Computed values

Task: estimate the rSCAN result for Al2InGaO6 in R3.
Answer: calculated bandgap 3.9 eV

Task: estimate the HSE06@PBE result for La3TaO7 in Cmmm (-1% equibiaxial strain in (001)).
Answer: calculated bandgap 5.3 eV
Measurements on unstrained La3TaO7 (orthorhombic weberite, Cmcm) find a band gap of 4.6 eV.

Q: What does optB88-vdW give for InSbS4 in Cmmm (at a pressure of 4 GPa)?
A: The calculated bandgap is 0.0 eV.

Task: estimate the HSE06 result for Al5P2As2Sb in Imm2.
Answer: calculated bandgap 1.7 eV

Q: What does HSE06@PBE give for alpha-GeSe in Pnma ((100)-plane biaxial strain: +2%, cell clamped out of plane)?
A: The calculated bandgap is 1.5 eV.
Measurements on unstrained GeSe (Pnma) find a band gap of 1.08 eV (indirect).

Task: estimate the LDA result for lanarkite-type Pb2MoO5 (-1% axial strain in the [010] direction).
Answer: calculated bandgap 2.3 eV
As measured, unstrained Pb2MoO5 (C2/m) has a band gap of 4.25 eV (single crystal, optical absorption edge).

Q: What does PBE give for a 2D sheet of NbSe2 (+1.5% in-plane uniaxial strain perpendicular to the shortest lattice vector, other dimensions fixed)?
A: The calculated bandgap is 0.0 eV.

Task: estimate the PBEsol result for TaPO5 in C2/c (-3.6% biaxial strain in the (100) plane, other dimensions held).
Answer: calculated bandgap 3.8 eV

Task: estimate the PBEsol result for ordered WGe0.25Si1.75 in Pm (-0.8% equibiaxial strain in (001)).
Answer: calculated bandgap 0.0 eV

Task: estimate the LDA result for MgCdZn2O4 in P3m1 (-0.5% equibiaxial strain in (0001)).
Answer: calculated bandgap 0.3 eV

Task: estimate the PBEsol result for ZrGeSi2O8 in P3m1.
Answer: calculated bandgap 4.4 eV

Q: What does vdW-DF2 give for MgSnO3 in Pca21 (same cell size and shape as CdSnO3)?
A: The calculated bandgap is 0.9 eV.
Experiment gives MgSnO3 (phase not stated) an optical gap of 3.38 eV (film, direct allowed, spray-deposited from 1:1 Mg:Sn solution, annealed at 500 C, Tauc plot).

Task: estimate the LDA result for ordered Mg0.75Zn0.25O in Pm-3m.
Answer: calculated bandgap 2.5 eV

Q: What does HSE06 give for Sr2CeSnO6 in P4/mmm (at 9 GPa)?
A: The calculated bandgap is 4.6 eV.

Task: estimate the GW (G₀W₀@PBE) result for ordered Sn0.5Si0.5O2 in Cmmm.
Answer: calculated bandgap 4.1 eV

Q: What does HSE06@PBE give for Pb6Hg2S3Se5 in Pm?
A: The calculated bandgap is 1.4 eV.

Task: estimate the HSE06 result for altaite (PbTe).
Answer: calculated bandgap 1.1 eV
Measurements on it find a band gap of 0.31 eV (direct).

Task: estimate the rev-vdW-DF2 result for HfSnS4 in Cmmm (+1.5% axial strain in the [100] direction).
Answer: calculated bandgap 0.0 eV

Q: What does PW91 give for SnCd2Se2Te in P3m1 (at a pressure of 3 GPa)?
A: The calculated bandgap is 0.0 eV.

Task: estimate the BLYP result for a 2D sheet of ordered FeS0.5Te0.5 (uniaxial strain εyy = +4.8%, y in-plane and ⊥ shortest lattice vector) (remark: doubtful).
Answer: calculated bandgap 0.0 eV

Task: estimate the HSE03 result for Sc2InAlO6 in R3 (+2% equibiaxial strain in (0001)).
Answer: calculated bandgap 4.4 eV

Task: estimate the GW (G₀W₀@PBE) result for SrAl2ZrO6 in I-42m.
Answer: calculated bandgap 4.5 eV

Task: estimate the SCAN result for RuCuAl2 in Cmmm (-0.5% equibiaxial strain in (100)).
Answer: calculated bandgap 0.0 eV

Q: What does AM05 give for Zr4V4W3Re in C2/m (+2% strain along [100], no Poisson relaxation)?
A: The calculated bandgap is 0.0 eV.